Simulation summary

With r²SCAN+rVV10, we obtain for monoclinic VMoNF5 in Pc a volume of 13 Å^3/atom. With PBE, we obtain for orthorhombic K2PtP2 in Cmcm a volume of 26 Å^3/atom. Calculations on UReB4 in Pbam with r2SCAN yield a volume of 10 Å^3/atom. Calculations on monoclinic CsBa2NpO6 in P2_1 with r2SCAN yield a volume of 19 Å^3/atom. With r2SCAN, we obtain for orthorhombic YOsB2 in Pnma a volume of 12 Å^3/atom. With PBE, we obtain for tetragonal LaMgSi2 in I4_1/amd a volume of 22 Å^3/atom. Calculations on Ni2SiO4 in Cmmm with r²SCAN+U yield a volume of 10 Å^3/atom. Experimentally, Ni2SiO4 (Pnma) has a volume of 10.10 Å³/atom (298 K, diffraction). Calculations on cubic K2SnIrO6 in Fm-3m with r2SCAN yield a volume of 13 Å^3/atom. With r2SCAN, we obtain for Li4SnS4 in I-4 a volume of 21 Å^3/atom. Calculations on KNiCl3 in Pm-3m with r²SCAN+U+rVV10 yield a volume of 22 Å^3/atom. Experiment gives KNiCl3 (P63cm) a volume of 23.80 Å³/atom (diffraction). With LDA, we obtain for hexagonal BaZnAl in P-6m2 a volume of 28 Å^3/atom. Calculations on tetragonal Rb2VBr4 in I4/mmm with r²SCAN+U+rVV10 yield a volume of 33 Å^3/atom. With HSEsol, we obtain for KAg2I3 in R3m a volume of 37 Å^3/atom. Calculations on Ca(O2)2 in P4/mmm with r2SCAN yield a volume of 13 Å^3/atom. With r2SCAN, we obtain for trigonal Mn2RuPd6Pt3 in P-3m1 a volume of 15 Å^3/atom. Calculations on hexagonal KV3O6(SeO3)2 in P6_3 with r²SCAN+rVV10 yield a volume of 13 Å^3/atom. When it is measured, the volume is 13.91 Å³/atom (298 K, diffraction). Calculations on MnRhIrSi in F-43m with r2SCAN yield a volume of 13 Å^3/atom. Calculations on orthorhombic FeNiB2 in Pmn2_1 with r2SCAN yield a volume of 8 Å^3/atom. Calculations on Tl2SbF5 in Cmcm with r2SCAN yield a volume of 19 Å^3/atom. With r²SCAN+rVV10, we obtain for monoclinic Mg2Al2Te2S3 in C2 a volume of 26 Å^3/atom. Calculations on tetragonal ZnMoO4 (zinc molybdate) in I-4 with r2SCAN yield a volume of 25 Å^3/atom. As measured, ZnMoO4 (P-1) has a volume of 14.27 Å³/atom (diffraction). With r²SCAN+U, we obtain for orthorhombic BaHgCrF4 in Cccm a volume of 20 Å^3/atom. With HSEsol, we obtain for orthorhombic RbLuHfO4 in Pmmn a volume of 18 Å^3/atom. With PBEsol, we obtain for orthorhombic BaPt3Zn3Si2 in Cmcm a volume of 18 Å^3/atom. With r2SCAN, we obtain for hexagonal Hf4AsTe3 in P-6m2 a volume of 23 Å^3/atom. With r2SCAN, we obtain for Sc2GaAs in Cmcm a volume of 20 Å^3/atom. Calculations on orthorhombic NO3Cl (chlorine nitrate) in Cmc2_1 with rev-vdW-DF2 yield a volume of 16 Å^3/atom. With r²SCAN+U, we obtain for monoclinic Li5MnO6 in C2/m a volume of 8 Å^3/atom. With HSE06+D3, we obtain for orthorhombic HgAuSBr in Pmma a volume of 27 Å^3/atom. With PBEsol, we obtain for monoclinic Li3B2O4F in C2/c a volume of 9 Å^3/atom. With r2SCAN, we obtain for tetragonal CaRu2Ge2 in P4/nmm a volume of 18 Å^3/atom. With r2SCAN, we obtain for NaBe4SbO7 in F-43m a volume of 9 Å^3/atom. When NaBe4SbO7 (P63mc) is measured, the volume is 8.89 Å³/atom (diffraction).